Computed values

formula & space group & system & theory & result & observed \\
\hline
alpha-copper indium diselenide & - & - & PET-OMAD-S (machine-learned potential) & volume 24.1 Å3/atom & volume 24.29 Å³/atom (diffraction) \\
Ga$_{3}$AlP$_{4}$ & P-43m, #215 & Hg$_{\mathrm{Ga}}$ center, 8.33% Hg & PBE & unit-cell parameter a 5.528 Å; mean distance between the dopant and its 4 nearest neighbours 2.526 Å; atomic volume change ΔΩ/Ω$_{0}$ 1.253 % & - \\